Within GGA-PBE, a neutral In vacancy (VIn) in GdInN2 (No. 166) (supercell of 28 atoms) is found to have a mean outward shift of the defect site's first shell of neighbours of 0.188 Å and a largest shift of a host atom of 0.190 Å. TiTaAgAl3(0 1 0) surface (No. 38) (film 8.0 angstroms in thickness) was studied in GGA-PBE, where its density of states within about 0.2 eV of the Fermi level equals 0.583 states/eV per atom. Within r²SCAN, wurtzite AlSb (P63mc) is found to have a formation energy of -0.2 eV per atom. As measured, AlSb (zincblende, F-43m) has a formation enthalpy of -50.4 kJ/mol, or -0.261 eV/atom (298.15 K). Within GGA-PBEsol, TaNbP2O10 (P4mm) (remark: doubtful: it includes the strain energy of another functional's geometry) is found to have a formation energy of -2.6 eV per atom. Within HSE06@PBE, Ga3AlAs4(0 1 0) surface (No. 8) (film 6.1 angstroms in thickness) is found to have an ionization potential of 5.5 eV. Within GGA-PBE, MoNiSi (No. 216) is found to have a net magnetic moment of 0.5 μB per atom. Within PET-OMAD-S (machine-learned potential), a Si-for-Ga substitution (SiGa) in cubic gallium mononitride (1 of 16 replaced) is found to have a substitution energy of -1.5 eV. GeSnSi4N8 (No. 6) was studied in GGA-PBE, where its mean electron effective mass equals 0.41 electron masses. Within r2SCAN+rVV10, a free-standing 2D crystal of C (carbon) (No. 69) (1-layer) is found to have a work function of 4.3 eV. In experiments on C (graphene, P63/mmc), the work function is 4.5 eV (monolayer, UPS). Within GGA-PBE, the (110) surface of rock-salt ZrN (Fm-3m) (4.8 Å film) is found to have a density of states within about 0.2 eV of the Fermi level of 0.589 states/eV per atom. Within GGA-PBEsol, the (100) surface of KZnBi (P4/nmm) (4.7 Å film) is found to have a mean distance to the nearest neighbour of 2.939 Å, a distance between the film's outermost nuclei of 2.854 Å and a shortest distance between two atoms of 2.763 Å. Within vdW-DF-cx, a neutral Cu vacancy (VCu) in IrCu4Al5 (No. 83) (30-atom supercell, elemental reference states) (remark: doubtful: it includes the strain energy of another functional's geometry) is found to have a formation energy of 0.2 eV. KBe2BO3F2 (No. 155) was studied in HSE06@PBE, where its computed widest gap near the Fermi level equals 8.019 eV and its computed gap between filled and empty levels equals 8.019 eV. In experiments on it, the optical gap is 8.43 eV (UV absorption edge). Neutral antisite Ge on the C sublattice (GeC) in SnGeCSi5 (No. 1) (32-atom supercell, elemental reference states) was studied in GGA-PBEsol, where its formation energy equals -1.3 eV. A neutral Cu vacancy (VCu) in AlCu (No. 187) (supercell of 36 atoms) was studied in vdW-DF-C09 (remark: doubtful), where its density of states within about 0.4 eV of the Fermi level equals 0.227 states/eV per atom. AsI3 (arsenous iodide) (No. 148) was studied in PBE+D3(BJ), where its density equals 5.231 g/cm³, its mean distance to the nearest neighbour equals 2.828 Å, its lattice constant a equals 7.079 Å, its lattice constant c equals 20.00 Å and its mean distance from As to its 6 nearest neighbours equals 2.869 Å. Experiment gives it a density of 4.73 g/cm³ (hexagonal, 298 K) and a = 7.19, c = 21.36 Å (trigonal, D0_5 type). A neutral B vacancy (VB) (site 1 of 3) in hP12-tungsten diboride (No. 194) (48-atom simulation cell, B-rich chemical potentials) was studied in GGA-PBEsol (remark: doubtful: it includes the strain energy of another functional's geometry), where its formation energy equals 2.7 eV. Within MACE-MPA-0+D3(BJ) (machine-learned potential), WMo2S6 (Cm) is found to have a formation energy of -1.0 eV per atom. Within revPBE, the (111) surface of K2MoCl6 (Fm-3m) (5.6 Å film) is found to have a computed band gap of 0.0 eV. Within GGA-PBEsol, c-elemental silicon(1 1 1) surface (9.5 Å slab, dangling bonds saturated with H) is found to have an electron affinity of 3.8 eV. HfTa5N6 (No. 12) was studied in SevenNet-0 (machine-learned potential), where its volume equals 11 Å³ per atom. InAlSe3(10-10) surface (No. 155) (film 3.9 angstroms in thickness) was studied in GGA-PBE, where its computed smallest direct gap equals 1.320 eV. A sheet of CrOCl (Pmmn) (1 layer) was studied in rev-vdW-DF2, where its electron affinity equals 5.2 eV. Within r²SCAN, PdNiSi2(0 0 1) surface (No. 11) (film 11.8 angstroms in thickness) is found to have a work function of 4.6 eV. RuCoAl(1 0 0) surface (No. 107) (film 5.7 angstroms in thickness) was studied in GGA-PBEsol (remark: doubtful), where its density of states within about 0.2 eV of the Fermi level equals 1.236 states/eV per atom. A sheet of WMoS4 (Cm) (2 layers) was studied in DFT-LDA (remark: doubtful), where its ionization potential equals 5.6 eV. Within GGA-PBEsol, Ti5MoN6(1 0 0) surface (No. 12) (film 13.4 angstroms in thickness) is found to have a surface energy of 2.8 J/m². Within MACE-MPA-0 (machine-learned potential), zinc blende ZnTe is found to have a longitudinal speed of sound in a polycrystal of 3.702 km/s, a transverse speed of sound in a polycrystal of 1.955 km/s and an elastic Debye temperature of 209.7 K. In experiments on it, the longitudinal speed of sound is 3.8 km/s (298 K) and the Debye temperature is 223 K (zincblende, from elastic constants, low-temperature limit). Within DFT-LDA, a (001) slab of Cu3Al2 (t_film ≈ 10 Å, surface ∥ parent {103}_tet, Sn replacing the outermost Al) is found to have a work function of 4.6 eV. periclase (magnesium monoxide) was studied in HSE, where its computed band gap equals 6.2 eV. Measurements on it find a band gap of 7.8 eV (rock-salt, approximate). Within GGA-PBEsol, B4N3P(0 1 0) surface (No. 8) (film 5.5 angstroms in thickness) (remark: doubtful: the cells may differ in a second way, such as a distortion that only some of them made, so their differences needn't come from the stated change) is found to have an electron affinity of 3.1 eV. Within HSE06@PBE, Cd3ZnS2Se2 (No. 35) is found to have a computed band gap of 1.9 eV.